HSE06 hybrid DFT gives AlAs3In3P (Pmm2, #25) (at 4 GPa) a computed minimum direct band gap of 1.367 eV. DD-RSH-CAM gives MgZn2O3 (magnesium zinc oxide) (I4/mmm, #139) (at 3 GPa) a computed minimum direct band gap of 5.716 eV. In experiments on MgZn2O3 (alloy, P63mc), the band gap is 3.99 eV (film, optical transmission). HSE06 hybrid DFT predicts that LiAgP2 (C2/m) has a computed minimum direct band gap of 2.068 eV. HSE06 hybrid DFT predicts that CaH2 (calcium hydride) (P4_2/mnm, #136) has a computed minimum direct band gap of 4.011 eV. SOGGA11-X gives In2GaAl3P6 (indium gallium aluminum phosphide) (C222, #21) a computed minimum direct band gap of 4.207 eV. HSE06 hybrid DFT predicts that Ca4SeTe3 (Cmmm, #65) (-1.5% uniaxial strain along [010]) has a computed minimum direct band gap of 2.293 eV. DSH gives ZrSe2 (zirconium selenide) (R-3m, #166) a computed minimum direct band gap of 1.954 eV. Experiment gives ZrSe2 (P-3m1) a smallest direct gap of 1.61 eV. DD-r²SCANH gives MgCdZn2S4 (magnesium cadmium zinc sulfide) (P-42m, #111) a computed minimum direct band gap of 3.813 eV. revM11 gives Ba2LaNbO6 (I4/m) (+1.6% uniaxial strain along [100], other dimensions held) a computed minimum direct band gap of 10.25 eV. HSE06 hybrid DFT predicts that Li3Se2TaTe2 (Cmm2, #35) (+1.5% uniaxial strain along [010]) has a computed minimum direct band gap of 3.104 eV. DD-r²SCANH gives Br2I4K2NaRh (C2/m, #12) a computed minimum direct band gap of 3.492 eV. GW (G₀W₀@HSE06) predicts that ScIn3GaN5 (R3m) has a computed minimum direct band gap of 1.407 eV. HSE06 hybrid DFT gives AsCu3S4 (I-42m, #121) (remark: doubtful) a computed minimum direct band gap of 0.863 eV. As measured, it has a band gap of 1.2 eV. DFT (PBEsol) predicts that Rb2PbZnF6 (rubidium lead zinc fluoride) (Fm-3m, #225) has a computed minimum direct band gap of 4.660 eV. HSE06+D3(BJ) gives BaAl2SnO6 (barium aluminum tin oxide) (P-3m1, #164) a computed minimum direct band gap of 3.159 eV and a mh* (harmonic average over directions) of 2.774 mₑ. DFT-LDA predicts that CdMgSSe (R3m) (-0.75% biaxial strain in the (0001) plane) has a computed minimum direct band gap of 1.095 eV. HSE06 hybrid DFT predicts that Ag2S3 (silver sulfide) (Fdd2, #43) (remark: doubtful: it relaxed to a cell whose proportions differ from the given one's by over 8%) has a computed minimum direct band gap of 2.203 eV. HSE12s+SOC gives Na2PtS2 (Immm) a computed minimum direct band gap of 2.751 eV and a mh* (harmonic average over directions) of 1.060 mₑ. TASK gives wurtzite CdS (P63mc) (+1.5% biaxial strain in the (0001) plane) a computed minimum direct band gap of 2.635 eV. As measured, unstrained CdS (P63mc) has a band gap of 2.42 eV (bulk). HSE06 hybrid DFT predicts that Sr2STe (P4/mmm) has a computed minimum direct band gap of 2.747 eV. LAK predicts that SSeZn2 (R3m, #160) has a computed minimum direct band gap of 2.493 eV. HSE12 gives Hg2S3SeZn2 (P3m1, #156) a computed minimum direct band gap of 1.078 eV. rev-vdW-DF2 predicts that FNSr2 (R-3m, #166) (on the lattice of Ba2NF) has a computed minimum direct band gap of 1.047 eV. optB86b-vdW gives RbMg4Sb3 (rubidium magnesium antimonide) (P4/mmm, #123) a computed minimum direct band gap of 1.049 eV.